Relaxed structures from a DFT study of Ni on Sb's site in Sb2Te3 (R-3m)

They can include metastable forms and reference structures, such as a clean host or a free molecule. Learned potentials proposed many of the starting structures, and made any amorphous part.

A periodic cell (NiSb37Te57, charge -3), relaxed in r2SCAN+rVV10:
95
Lattice="-4.2864 9.8991 -10.3073 -15.0026 3.7122 0 -4.2864 12.3739 10.3073" pbc="T T T"
Te -4.287 9.896 -10.277
Sb -17.157 12.386 -8.346
Sb -12.846 12.413 -8.296
Sb -8.571 12.381 -8.335
Te -4.303 7.44 -6.617
Te -14.983 11.179 -6.605
Te -10.707 11.16 -6.609
Te -6.44 11.151 -6.626
Te -17.164 14.837 -6.617
Te -12.841 14.897 -6.609
Te -8.579 14.907 -6.591
Te -10.712 6.179 -3.669
Te -6.41 6.158 -3.663
Te -12.844 9.903 -3.667
Te -8.552 17.325 -3.66
Te -17.138 9.934 -3.636
Te -8.551 9.909 -3.641
Te -4.278 9.915 -3.647
Te -15.009 13.626 -3.643
Te -10.717 13.61 -3.648
Te -6.409 13.603 -3.63
Te -17.104 17.32 -3.628
Te -12.859 17.314 -3.642
Sb -12.868 4.946 -1.97
Sb -8.544 4.966 -1.958
Sb -10.687 8.668 -1.973
Sb -17.098 12.385 -1.961
Sb -6.429 16.081 -1.969
Sb -12.872 19.734 -1.976
Sb -8.59 19.78 -1.96
Sb -6.394 8.648 -1.93
Sb -14.986 8.664 -1.937
Sb -12.795 12.362 -1.937
Sb -10.734 16.032 -1.946
Sb -19.228 16.094 -1.911
Sb -17.146 19.807 -1.94
Sb -4.284 5.078 -1.837
Sb -8.48 12.337 -1.841
Sb -15.062 16.03 -1.845
Te -6.337 11.08 -0.061
Te -10.714 3.712 0.012
Te -6.425 3.731 0.001
Te -2.135 3.722 0.013
Te -12.854 7.421 0.01
Te -8.565 7.391 -0.015
Te -4.273 7.473 0.008
Te -14.998 11.139 0.027
Te -10.715 11.124 -0.003
Te -17.165 14.816 0.033
Te -12.816 14.82 0.042
Te -8.556 14.85 0.014
Te -19.256 18.573 0.022
Te -10.717 18.551 0.042
Te -21.419 22.266 0.037
Te -17.135 22.288 0.039
Te -12.864 22.292 0.037
Te -14.996 18.55 0.057
Sb -15.011 6.193 1.969
Sb -10.709 6.194 2.042
Sb -6.357 6.323 2.008
Sb -12.85 9.873 2.029
Sb -10.663 13.576 1.99
Sb -17.242 17.203 1.999
Sb -12.884 17.284 1.989
Sb -8.547 17.322 2.025
Sb -15.033 21.006 2.011
Sb -10.736 21.019 1.97
Sb -19.285 21.062 2.04
Sb -8.543 9.803 2.065
Sb -17.134 10.008 2.09
Sb -15.08 13.541 2.093
Sb -6.341 13.657 2.083
Ni -6.404 11.133 2.463
Te -6.353 8.779 3.642
Te -15.006 8.652 3.705
Te -17.18 12.406 3.679
Te -12.814 12.357 3.704
Te -19.35 15.972 3.654
Te -10.694 16.043 3.696
Te -15.037 16.054 3.716
Te -17.155 19.771 3.703
Te -12.863 19.777 3.699
Te -10.806 8.607 3.785
Te -8.458 12.299 3.761
Te -6.423 16.221 3.801
Te -17.142 14.835 6.648
Te -12.852 14.825 6.641
Te -8.557 14.841 6.647
Te -19.294 18.574 6.645
Te -14.977 11.121 6.652
Te -10.7 11.128 6.652
Te -6.413 11.117 6.666
Sb -10.679 13.645 8.339
Sb -6.469 13.648 8.346
Sb -14.984 13.611 8.359

A periodic cell (NiSb37Te57, charge -2, net moment 1 μB), relaxed in r2SCAN+rVV10:
95
Lattice="-4.2864 9.8991 -10.3073 -15.0026 3.7122 0 -4.2864 12.3739 10.3073" pbc="T T T"
Te -4.289 9.9 -10.292
Sb -17.148 12.392 -8.337
Sb -12.853 12.412 -8.317
Sb -8.566 12.388 -8.332
Te -4.286 7.424 -6.624
Te -14.995 11.159 -6.618
Te -10.708 11.153 -6.621
Te -6.43 11.154 -6.63
Te -17.147 14.865 -6.627
Te -12.836 14.896 -6.621
Te -8.567 14.881 -6.616
Te -10.718 6.183 -3.676
Te -6.413 6.206 -3.653
Te -12.849 9.903 -3.679
Te -8.553 9.912 -3.652
Te -4.275 9.918 -3.667
Te -15.005 13.623 -3.652
Te -8.588 17.316 -3.675
Te -17.148 9.924 -3.65
Te -10.687 13.595 -3.646
Te -6.422 13.608 -3.642
Te -17.149 17.321 -3.644
Te -12.891 17.295 -3.635
Sb -12.876 4.949 -1.982
Sb -8.555 4.968 -1.968
Sb -15.003 8.662 -1.981
Sb -10.703 8.668 -1.971
Sb -12.813 12.375 -1.963
Sb -10.717 16.035 -1.95
Sb -6.448 16.092 -1.968
Sb -17.151 19.817 -1.967
Sb -12.879 19.775 -1.967
Sb -8.605 19.793 -1.984
Sb -4.281 5.097 -1.85
Sb -6.406 8.694 -1.942
Sb -8.466 12.32 -1.853
Sb -17.122 12.404 -1.943
Sb -19.273 16.093 -1.937
Sb -15.036 16.061 -1.908
Te -10.714 3.718 0.007
Te -6.428 3.719 -0.009
Te -2.14 3.704 -0.016
Te -12.854 7.427 -0.002
Te -8.564 7.43 -0.005
Te -4.276 7.521 0.039
Te -14.995 11.129 0.002
Te -10.709 11.138 -0.001
Te -12.857 14.839 0.013
Te -8.577 14.846 0.012
Te -19.295 18.574 0.019
Te -15.014 18.567 0.01
Te -10.726 18.556 0.027
Te -21.436 22.276 0.021
Te -17.15 22.284 0.025
Te -12.863 22.279 0.017
Te -6.301 11.079 0.088
Te -17.308 14.763 0.137
Sb -15.002 6.203 1.97
Sb -10.692 6.211 1.993
Sb -6.375 6.271 1.985
Sb -12.836 9.902 1.996
Sb -8.477 9.914 1.989
Sb -17.14 9.954 1.998
Sb -15.079 13.59 1.991
Sb -10.716 13.595 2.005
Sb -6.387 13.603 2.028
Sb -17.201 17.294 2.008
Sb -12.884 17.312 1.985
Sb -8.571 17.313 1.988
Sb -15.018 21.038 1.99
Sb -10.718 21.029 1.973
Sb -19.281 21.056 1.986
Ni -4.218 10.008 2.083
Te -6.164 8.82 3.441
Te -17.354 12.479 3.463
Te -19.3 15.912 3.513
Te -15.002 8.688 3.683
Te -10.676 8.667 3.687
Te -12.873 12.362 3.694
Te -8.55 12.355 3.707
Te -15.037 16.065 3.695
Te -10.724 16.076 3.693
Te -6.425 16.081 3.702
Te -17.157 19.796 3.698
Te -12.864 19.795 3.688
Te -10.722 11.123 6.637
Te -6.438 11.108 6.631
Te -15.026 11.15 6.632
Te -17.164 14.837 6.63
Te -12.859 14.848 6.634
Te -8.575 14.856 6.646
Te -19.296 18.543 6.614
Sb -15.008 13.617 8.337
Sb -6.466 13.64 8.32
Sb -10.685 13.652 8.33

A periodic cell (NiSb19Te30, charge -3), relaxed in r2SCAN+rVV10:
50
Lattice="10.7161 -3.7122 0 -4.2864 2.4748 -10.3073 0 14.8487 0" pbc="T T T"
Sb 4.233 4.901 -8.351
Sb -2.151 8.692 -8.4
Sb 2.153 8.684 -8.426
Sb 6.452 8.668 -8.418
Sb 4.325 12.435 -8.356
Sb 0.06 12.481 -8.374
Sb -2.03 16.066 -8.39
Sb 6.4 1.212 -8.299
Sb 0.064 4.923 -8.339
Ni 2.153 1.212 -7.363
Te 2.128 3.551 -6.756
Te 4.175 0.084 -6.73
Te -2.121 3.727 -6.658
Te 6.417 3.732 -6.661
Te 4.269 7.427 -6.725
Te 0.007 7.459 -6.695
Te -2.146 11.187 -6.699
Te 2.148 11.2 -6.687
Te 6.444 11.16 -6.711
Te 0.112 14.94 -6.743
Te 6.458 -1.214 -3.77
Te 0.046 9.908 -3.77
Te 8.627 9.939 -3.755
Te 0.054 2.504 -3.709
Te 4.352 2.474 -3.709
Te 8.614 2.472 -3.728
Te 2.187 6.169 -3.742
Te 6.458 6.205 -3.741
Te 4.337 9.94 -3.731
Te 2.199 13.649 -3.734
Sb 8.646 -2.429 -2.053
Sb 8.544 4.998 -2.07
Sb 2.125 8.62 -2.055
Sb 4.328 12.401 -2.053
Sb 6.49 1.254 -2.013
Sb 4.295 4.996 -2.032
Sb 0.031 12.414 -2.04
Sb 2.279 1.229 -1.895
Sb -0.051 4.877 -1.902
Sb 6.468 8.828 -1.928
Te 0.023 0.022 -0.082
Te 6.455 3.738 -0.058
Te 0.011 7.445 -0.065
Te 4.298 7.465 -0.055
Te 8.591 7.456 -0.074
Te 2.163 11.159 -0.069
Te 6.479 11.226 -0.059
Te 4.367 0.004 -0.033
Te 8.554 -0.02 -0.045
Te 2.158 3.744 -0.046

A periodic cell (NiSb19Te30, charge -3), relaxed in r2SCAN+rVV10 with forces of up to 0.14 eV/Å left:
50
Lattice="10.7161 -3.7122 0 -4.2864 2.4748 -10.3073 0 14.8487 0" pbc="T T T"
Te -4.271 9.867 -10.301
Te 0.014 9.898 -10.272
Te 4.315 9.926 -10.286
Te -2.122 13.64 -10.274
Te 2.097 13.923 -10.13
Ni 0.795 1.259 -8.498
Sb 6.385 1.146 -8.261
Sb 4.173 4.799 -8.335
Sb 0.045 4.866 -8.312
Sb -2.172 8.625 -8.341
Sb 2.187 8.609 -8.346
Sb 6.446 8.717 -8.301
Sb 0.04 12.38 -8.269
Sb -1.772 16.052 -8.334
Sb 4.308 12.472 -8.23
Te 2.037 3.071 -7.137
Te 4.251 7.312 -6.677
Te 4.302 0.044 -6.608
Te -2.098 3.747 -6.612
Te 6.389 3.688 -6.633
Te 0.03 7.373 -6.646
Te -2.156 11.125 -6.618
Te 2.149 11.13 -6.609
Te 6.383 11.091 -6.617
Te 0.085 14.762 -6.544
Te 6.462 -1.278 -3.77
Te -0.014 2.501 -3.754
Te 4.284 2.532 -3.717
Te 8.654 2.523 -3.7
Te 0.059 9.896 -3.67
Te 8.584 9.882 -3.662
Te 2.167 13.599 -3.745
Te 2.202 6.231 -3.642
Te 6.475 6.261 -3.593
Te 4.337 9.91 -3.62
Sb 6.511 1.232 -2.073
Sb 2.08 1.27 -2.039
Sb 4.251 4.972 -1.952
Sb 0.001 12.401 -1.976
Sb 4.308 12.428 -2.024
Sb 8.588 -2.482 -1.948
Sb -0.049 4.923 -1.876
Sb 8.567 4.992 -1.949
Sb 2.125 8.645 -1.892
Sb 6.421 8.807 -1.837
Te 4.349 0.101 -0.183
Te 8.585 -0.015 -0.096
Te 0.005 0.014 -0.036
Te 2.134 3.703 -0.027
Te 6.459 3.702 -0.03

A periodic cell (NiSb19Te30, charge -3), relaxed in r2SCAN+rVV10 with forces of up to 0.21 eV/Å left:
50
Lattice="10.7161 -3.7122 0 -4.2864 2.4748 -10.3073 0 14.8487 0" pbc="T T T"
Te -2.169 6.207 -10.297
Te 4.012 2.326 -10.047
Sb 2.137 8.694 -8.372
Sb 6.437 8.673 -8.372
Sb 0.057 12.478 -8.397
Sb -2.01 16.053 -8.366
Sb 6.408 1.206 -8.289
Sb 0.047 4.928 -8.296
Sb 4.226 4.924 -8.282
Sb -2.174 8.695 -8.329
Sb 4.328 12.427 -8.33
Ni 2.37 1.295 -7.84
Te 0.321 15.021 -6.927
Te 2.115 3.498 -6.767
Te 4.184 0.071 -6.739
Te -2.165 11.222 -6.656
Te 2.117 11.213 -6.668
Te 6.437 11.158 -6.678
Te -2.13 3.699 -6.634
Te 6.395 3.723 -6.609
Te -0.02 7.446 -6.643
Te 4.223 7.458 -6.644
Te 6.411 -1.219 -3.711
Te 0.007 2.529 -3.659
Te 4.338 2.453 -3.664
Te 8.584 2.456 -3.68
Te 2.083 6.097 -3.661
Te 6.409 6.173 -3.714
Te 0.012 9.883 -3.749
Te 4.266 9.898 -3.715
Te 8.593 9.986 -3.737
Te 2.143 13.668 -3.717
Sb -0.007 12.419 -2.053
Sb 8.613 -2.404 -1.962
Sb 4.286 4.964 -1.992
Sb 8.521 4.983 -2.009
Sb 2.084 8.628 -2.013
Sb 4.289 12.391 -2.019
Sb 2.248 1.237 -1.861
Sb 6.483 1.218 -1.931
Sb -0.1 4.862 -1.864
Sb 6.437 8.817 -1.921
Te -0.005 0.011 -0.051
Te 2.118 11.148 -0.054
Te 4.304 -0.002 -0.035
Te 6.436 3.73 -0.016
Te 10.678 3.718 -0.009
Te 4.258 7.446 -0.027
Te 8.554 7.456 -0.048
Te 6.441 11.215 -0.043

A periodic cell (NiSb19Te30, charge -2, net moment 1 μB), relaxed in r2SCAN+rVV10 with forces of up to 0.12 eV/Å left:
50
Lattice="10.7161 -3.7122 0 -4.2864 2.4748 -10.3073 0 14.8487 0" pbc="T T T"
Te 0.034 2.448 -10.27
Te -2.175 6.191 -10.267
Te 2.13 6.171 -10.287
Te 6.395 6.181 -10.271
Te -0.024 9.897 -10.301
Te 2.144 13.711 -10.262
Te 4.073 2.355 -10.112
Sb 0.059 12.428 -8.372
Sb -2.044 16.078 -8.36
Sb 6.366 1.221 -8.291
Sb 0.011 4.924 -8.253
Sb 4.227 4.902 -8.273
Sb -2.185 8.685 -8.292
Sb 2.132 8.652 -8.31
Sb 6.427 8.665 -8.311
Sb 4.307 12.388 -8.309
Ni 2.278 1.253 -8.179
Te 0.251 14.971 -6.904
Te 4.115 0.059 -6.788
Te 2.096 3.468 -6.821
Te -2.161 3.69 -6.612
Te 6.382 3.703 -6.585
Te -0.036 7.436 -6.597
Te 4.228 7.432 -6.606
Te -2.166 11.2 -6.616
Te 2.11 11.17 -6.629
Te 6.42 11.157 -6.64
Te 6.407 -1.233 -3.722
Te 6.407 6.16 -3.665
Te -0.011 9.865 -3.676
Te 4.267 9.884 -3.666
Te 8.59 9.932 -3.688
Te 2.139 13.631 -3.666
Te 4.303 2.445 -3.623
Te 8.574 2.438 -3.648
Te 0.006 2.505 -3.604
Te 2.1 6.098 -3.622
Sb 8.602 -2.438 -1.983
Sb 6.46 1.229 -1.965
Sb 4.29 4.967 -1.954
Sb 8.504 4.973 -1.963
Sb -0.018 12.387 -2.004
Sb 4.282 12.381 -2.01
Sb -0.037 4.903 -1.87
Sb 2.098 8.632 -1.947
Sb 6.418 8.805 -1.861
Sb 2.231 1.207 -1.827
Te 8.541 7.425 -0.011
Te 2.115 11.125 -0.009
Te 10.693 11.132 -0.013

A periodic cell (NiSb19Te30, net moment 1 μB), relaxed in HSE06:
50
Lattice="10.7161 -3.7122 0 -4.2864 2.4748 -10.3073 0 14.8487 0" pbc="T T T"
Te -2.143 6.213 -10.282
Te 2.148 6.178 -10.295
Te 6.429 6.208 -10.291
Te 2.159 13.678 -10.302
Te 0.125 2.395 -10.198
Te 4.151 2.408 -10.176
Ni 2.131 1.273 -8.512
Sb 0.031 12.425 -8.358
Sb 4.271 12.422 -8.363
Sb -2.062 16.104 -8.357
Sb 6.34 1.244 -8.326
Sb 0.01 4.888 -8.289
Sb 4.236 4.906 -8.301
Sb -2.16 8.664 -8.301
Sb 2.131 8.656 -8.308
Sb 6.431 8.711 -8.271
Te 4.067 0.116 -6.88
Te 2.117 3.481 -6.856
Te 0.201 14.951 -6.906
Te 2.116 11.197 -6.668
Te 6.408 11.177 -6.651
Te -2.149 3.691 -6.631
Te 6.403 3.726 -6.62
Te -0.02 7.44 -6.624
Te 4.246 7.454 -6.627
Te -2.149 11.212 -6.628
Te 6.437 -1.236 -3.709
Te 6.434 6.167 -3.655
Te 0.01 9.884 -3.651
Te 4.283 9.901 -3.669
Te 8.597 9.912 -3.68
Te 2.171 13.628 -3.665
Te 8.597 2.447 -3.631
Te 0.055 2.498 -3.588
Te 4.316 2.484 -3.635
Te 2.122 6.183 -3.582
Sb 8.598 -2.476 -1.989
Sb 6.437 1.26 -2.007
Sb 8.536 4.982 -1.954
Sb 6.43 8.708 -1.953
Sb 0 12.388 -1.982
Sb 4.295 12.385 -2.021
Sb 2.166 1.261 -1.949
Sb 0.001 4.997 -1.865
Sb 4.277 4.986 -1.917
Sb 2.116 8.692 -1.915
Te -0.003 0.026 -0.021
Te 4.284 7.416 -0.006
Te 8.56 7.434 -0.024
Te 2.127 11.164 -0.012

A periodic cell (NiSb19Te30, charge -1, net moment 2 μB), relaxed in HSE06:
50
Lattice="10.7161 -3.7122 0 -4.2864 2.4748 -10.3073 0 14.8487 0" pbc="T T T"
Te -2.145 6.2 -10.278
Te 2.154 6.178 -10.289
Te 6.434 6.191 -10.284
Te 2.152 13.743 -10.26
Te 0.102 2.411 -10.24
Te 4.174 2.414 -10.233
Ni 2.122 1.214 -8.553
Sb 0.046 12.427 -8.372
Sb 4.272 12.411 -8.372
Sb -2.079 16.072 -8.365
Sb 6.351 1.227 -8.323
Sb 0.019 4.868 -8.325
Sb 4.246 4.885 -8.33
Sb 2.149 8.646 -8.312
Sb -2.13 8.661 -8.293
Sb 6.444 8.682 -8.312
Te 4.04 0.113 -6.901
Te 2.115 3.401 -6.913
Te 0.185 14.948 -6.904
Te -2.164 3.697 -6.658
Te 4.257 7.424 -6.655
Te -2.143 11.205 -6.651
Te 2.126 11.187 -6.675
Te 6.414 11.172 -6.677
Te 6.411 3.714 -6.642
Te 0 7.419 -6.635
Te 6.43 -1.227 -3.692
Te 8.6 9.917 -3.659
Te 2.167 13.628 -3.652
Te 0.049 2.501 -3.585
Te 4.315 2.489 -3.606
Te 8.6 2.456 -3.614
Te 2.133 6.159 -3.574
Te 6.447 6.182 -3.615
Te 0.011 9.874 -3.64
Te 4.298 9.892 -3.649
Sb 8.604 -2.466 -1.985
Sb 6.441 1.252 -1.974
Sb 6.433 8.69 -1.961
Sb 0.001 12.384 -1.977
Sb 4.289 12.382 -2.021
Sb 2.171 1.243 -1.922
Sb -0.026 4.953 -1.865
Sb 4.267 4.975 -1.901
Sb 8.556 4.971 -1.925
Sb 2.122 8.665 -1.927
Te -0.012 0.015 -0.031
Te 4.291 7.422 -0.001
Te 8.564 7.43 -0.016
Te 2.132 11.149 -0.013

A periodic cell (NiSb19Te30, charge -2, net moment 1 μB), relaxed in HSE06 with forces of up to 0.20 eV/Å left:
50
Lattice="10.7161 -3.7122 0 -4.2864 2.4748 -10.3073 0 14.8487 0" pbc="T T T"
Te -2.147 6.182 -10.276
Te 2.153 6.171 -10.288
Te 6.425 6.182 -10.275
Te -0.007 9.877 -10.303
Te 0.077 2.425 -10.241
Te 4.143 2.381 -10.172
Sb 0.033 12.434 -8.366
Sb -2.032 16.074 -8.353
Sb 6.348 1.225 -8.322
Sb 0.032 4.911 -8.257
Sb 4.227 4.923 -8.274
Sb -2.175 8.682 -8.309
Sb 2.13 8.662 -8.33
Sb 6.432 8.68 -8.326
Sb 4.303 12.42 -8.321
Ni 2.189 1.36 -8.217
Te 0.177 14.917 -6.89
Te 4.131 0.073 -6.821
Te 2.124 3.596 -6.758
Te 4.247 7.431 -6.651
Te 6.414 11.144 -6.672
Te 2.123 11.174 -6.666
Te -2.131 3.677 -6.642
Te 6.391 3.693 -6.622
Te -0.026 7.434 -6.628
Te -2.167 11.177 -6.649
Te 6.436 -1.244 -3.67
Te 6.437 6.116 -3.65
Te 8.599 9.928 -3.653
Te 4.32 2.438 -3.593
Te 8.603 2.416 -3.623
Te 0.048 2.487 -3.564
Te 2.125 6.128 -3.582
Te 0.009 9.867 -3.646
Te 4.284 9.894 -3.629
Te 2.154 13.629 -3.634
Sb 6.465 1.239 -1.967
Sb 8.51 4.977 -1.953
Sb -0.017 12.4 -1.997
Sb 4.278 12.397 -1.988
Sb 8.619 -2.436 -1.938
Sb -0.038 4.918 -1.85
Sb 4.299 4.978 -1.932
Sb 2.101 8.641 -1.932
Sb 6.427 8.805 -1.866
Sb 2.221 1.244 -1.835
Te 8.556 7.409 -0.013
Te 2.128 11.13 -0.006
Te 6.434 11.154 -0.017
Te -0.003 14.844 -0.015

A periodic cell (NiSb19Te30, charge -3), relaxed in HSE06:
50
Lattice="10.7161 -3.7122 0 -4.2864 2.4748 -10.3073 0 14.8487 0" pbc="T T T"
Sb 4.223 4.812 -8.376
Sb 2.143 8.669 -8.361
Sb 0.079 12.517 -8.379
Sb -2.101 15.969 -8.371
Sb 0.082 4.972 -8.274
Sb 6.399 8.624 -8.3
Sb -2.16 8.684 -8.317
Sb 4.337 12.429 -8.258
Sb 6.464 1.111 -8.248
Ni -0.025 2.455 -7.851
Te 4.324 -0.001 -6.715
Te 2.062 3.654 -6.715
Te 6.409 3.653 -6.66
Te 4.235 7.354 -6.712
Te -2.184 11.166 -6.675
Te 2.133 11.213 -6.679
Te 0.009 14.922 -6.716
Te -2.038 3.623 -6.574
Te -0.002 7.579 -6.599
Te 6.352 11.068 -6.618
Te 6.472 -1.26 -3.7
Te 8.646 2.459 -3.657
Te 6.468 6.14 -3.656
Te 2.21 6.15 -3.67
Te 0.04 9.885 -3.692
Te 4.318 9.859 -3.656
Te 8.608 9.869 -3.682
Te 4.348 2.438 -3.603
Te 0.049 2.453 -3.634
Te 2.198 13.618 -3.644
Sb 8.668 -2.486 -2.047
Sb 6.542 1.218 -1.992
Sb 4.277 4.968 -1.987
Sb 8.53 4.978 -1.977
Sb 2.133 8.595 -1.984
Sb 4.325 12.33 -1.999
Sb 0.023 12.364 -2.014
Sb 6.444 8.756 -1.858
Sb 2.263 1.204 -1.824
Sb -0.047 4.865 -1.845
Te 4.403 -0.031 -0.084
Te 8.608 -0.058 -0.033
Te 2.167 3.724 -0.019
Te 6.486 3.699 -0.017
Te 0.013 7.398 -0.004
Te 4.291 7.427 0
Te 8.584 7.422 -0.033
Te 2.154 11.082 -0.048
Te 6.459 11.143 -0.041
Te 0.005 14.844 -0.044

A periodic cell (NiSb19Te30, charge +1), relaxed in HSE06:
50
Lattice="10.7161 -3.7122 0 -4.2864 2.4748 -10.3073 0 14.8487 0" pbc="T T T"
Te 2.145 6.173 -10.273
Te 6.438 6.197 -10.259
Te 0 9.908 -10.288
Te 2.154 13.739 -10.29
Te 4.096 2.387 -10.179
Te -2.137 6.223 -10.221
Te 0.226 2.353 -10.121
Ni 2.122 1.236 -8.699
Sb 4.264 12.39 -8.4
Sb -2.109 16.124 -8.392
Sb 6.366 1.272 -8.347
Sb -0.006 4.893 -8.304
Sb 4.304 4.931 -8.328
Sb 2.157 8.641 -8.29
Sb 6.458 8.722 -8.265
Sb 0.041 12.377 -8.349
Sb -2.107 8.657 -8.245
Te 3.872 0.218 -7.055
Te 0.337 15.05 -7.075
Te 2.146 3.244 -7.017
Te 2.132 11.185 -6.672
Te 6.399 11.213 -6.663
Te -2.191 3.702 -6.644
Te 6.415 3.726 -6.628
Te 0.019 7.414 -6.596
Te 4.28 7.45 -6.628
Te -2.131 11.271 -6.588
Te 6.439 -1.201 -3.711
Te 4.274 9.911 -3.658
Te 8.575 9.906 -3.679
Te 2.153 13.629 -3.668
Te 0.075 2.5 -3.569
Te 8.613 2.451 -3.597
Te 4.285 2.554 -3.623
Te 2.133 6.177 -3.554
Te 6.451 6.173 -3.623
Te -0.005 9.876 -3.611
Sb 8.59 -2.489 -1.99
Sb 2.147 1.25 -2.002
Sb 6.431 1.271 -1.995
Sb 6.419 8.7 -1.955
Sb -0.001 12.378 -1.951
Sb 4.291 12.382 -2.044
Sb 4.292 4.992 -1.878
Sb 8.55 4.985 -1.901
Sb 2.122 8.714 -1.902
Sb 0.006 5.031 -1.848
Te 10.698 -3.672 -0.02
Te 8.554 7.447 -0.017
Te 2.133 11.178 -0.023

A periodic cell (NiSb19Te30, charge +1, net moment 2 μB), relaxed in HSE06:
50
Lattice="10.7161 -3.7122 0 -4.2864 2.4748 -10.3073 0 14.8487 0" pbc="T T T"
Te -2.152 6.231 -10.291
Te 6.426 6.231 -10.303
Te -2.156 13.647 -10.304
Te 2.166 13.702 -10.271
Te 0.125 2.392 -10.19
Te 4.165 2.427 -10.2
Ni 2.129 1.246 -8.534
Sb 4.274 12.428 -8.37
Sb 6.343 1.232 -8.322
Sb 0.006 4.866 -8.322
Sb 4.23 4.902 -8.293
Sb -2.158 8.661 -8.3
Sb 2.117 8.656 -8.274
Sb 0.029 12.421 -8.33
Sb -2.07 16.097 -8.348
Sb 6.443 8.722 -8.229
Te 4.084 0.097 -6.882
Te 2.11 3.476 -6.879
Te 0.203 14.941 -6.894
Te -2.145 3.696 -6.63
Te 6.401 3.739 -6.619
Te -0.032 7.446 -6.629
Te 4.244 7.466 -6.606
Te -2.15 11.219 -6.6
Te 2.12 11.205 -6.647
Te 6.422 11.189 -6.621
Te 6.437 -1.239 -3.732
Te 4.31 2.501 -3.666
Te 8.581 2.456 -3.651
Te 6.428 6.188 -3.669
Te 0.019 9.896 -3.652
Te 4.29 9.907 -3.697
Te 8.619 9.896 -3.701
Te 2.19 13.618 -3.69
Te 0.046 2.51 -3.602
Te 2.118 6.22 -3.583
Sb 4.32 12.375 -2.052
Sb 8.6 -2.474 -2.001
Sb 2.187 1.264 -2.006
Sb 6.432 1.275 -2.036
Sb 8.56 4.989 -1.966
Sb 6.47 8.684 -2
Sb 0.018 12.376 -1.97
Sb -0.008 5.014 -1.869
Sb 4.274 5.002 -1.913
Sb 2.137 8.689 -1.909
Te -0.002 0.046 -0.019
Te 6.432 3.708 0
Te 4.288 7.41 -0.012
Te 8.567 7.432 -0.044

A periodic cell (NiSb19Te30, net moment 1 μB), relaxed in DD-RSH-CAM:
50
Lattice="10.7161 -3.7122 0 -4.2864 2.4748 -10.3073 0 14.8487 0" pbc="T T T"
Te -2.146 6.209 -10.282
Te 2.148 6.179 -10.298
Te 6.425 6.207 -10.291
Te 0.092 2.418 -10.225
Te 4.185 2.433 -10.202
Ni 2.129 1.273 -8.463
Sb 4.275 12.416 -8.351
Sb 6.35 1.239 -8.31
Sb 0.01 4.902 -8.28
Sb 4.236 4.914 -8.286
Sb -2.16 8.667 -8.293
Sb 2.129 8.656 -8.3
Sb 6.433 8.707 -8.268
Sb 0.017 12.42 -8.343
Sb -2.078 16.097 -8.343
Te 4.128 0.081 -6.807
Te 2.11 3.554 -6.776
Te 0.129 14.914 -6.824
Te -2.154 3.699 -6.605
Te 6.406 3.73 -6.593
Te -0.027 7.444 -6.599
Te 4.25 7.453 -6.603
Te -2.156 11.198 -6.601
Te 2.118 11.191 -6.643
Te 6.404 11.174 -6.627
Te 6.437 -1.235 -3.741
Te 4.317 2.48 -3.667
Te 8.604 2.452 -3.668
Te 6.438 6.158 -3.693
Te 0.012 9.883 -3.68
Te 4.286 9.898 -3.701
Te 8.603 9.912 -3.711
Te 2.166 13.63 -3.699
Te 0.048 2.509 -3.639
Te 2.134 6.191 -3.617
Sb 8.593 -2.468 -2.002
Sb 2.155 1.265 -1.966
Sb 6.441 1.256 -2.014
Sb 8.544 4.975 -1.967
Sb 6.436 8.691 -1.98
Sb 0.002 12.388 -1.993
Sb 4.294 12.386 -2.031
Sb 0.003 4.993 -1.889
Sb 4.282 4.98 -1.931
Sb 2.123 8.69 -1.931
Te 0.003 0.025 -0.021
Te 4.286 7.42 -0.002
Te 8.56 7.432 -0.021
Te 2.132 11.165 -0.01
Te 6.446 11.186 -0.008

A periodic cell (NiSb19Te30, charge -1, net moment 2 μB), relaxed in DD-RSH-CAM:
50
Lattice="10.7161 -3.7122 0 -4.2864 2.4748 -10.3073 0 14.8487 0" pbc="T T T"
Te 0.073 2.432 -10.253
Te -2.148 6.197 -10.282
Te 2.153 6.178 -10.292
Te 6.428 6.188 -10.288
Te 0.002 9.9 -10.303
Te 2.152 13.703 -10.28
Te 4.201 2.437 -10.243
Ni 2.12 1.207 -8.501
Sb 0.04 12.423 -8.355
Sb 4.272 12.409 -8.355
Sb 6.367 1.224 -8.309
Sb 0.013 4.885 -8.31
Sb 4.251 4.902 -8.314
Sb 2.146 8.648 -8.306
Sb -2.138 8.661 -8.288
Sb 6.445 8.68 -8.303
Sb -2.089 16.073 -8.347
Te 4.12 0.088 -6.822
Te 2.117 3.491 -6.849
Te 0.105 14.912 -6.823
Te 6.407 11.167 -6.656
Te -2.164 3.702 -6.625
Te 6.407 3.713 -6.614
Te -0.009 7.427 -6.617
Te 4.256 7.427 -6.636
Te -2.146 11.192 -6.625
Te 2.122 11.178 -6.644
Te 6.44 -1.226 -3.732
Te 8.6 2.455 -3.651
Te 6.447 6.168 -3.656
Te 0.021 9.879 -3.668
Te 4.292 9.89 -3.684
Te 8.607 9.919 -3.696
Te 2.16 13.62 -3.678
Te 0.039 2.499 -3.63
Te 4.323 2.488 -3.638
Te 2.15 6.167 -3.611
Sb 8.59 -2.468 -1.993
Sb 6.44 1.246 -1.986
Sb 6.441 8.675 -1.987
Sb -0.005 12.38 -1.988
Sb 4.299 12.383 -2.032
Sb 2.165 1.251 -1.944
Sb -0.015 4.963 -1.895
Sb 4.27 4.97 -1.913
Sb 8.567 4.963 -1.943
Sb 2.125 8.662 -1.94
Te -0.001 0.014 -0.03
Te 8.562 7.425 -0.015
Te 2.135 11.152 -0.011
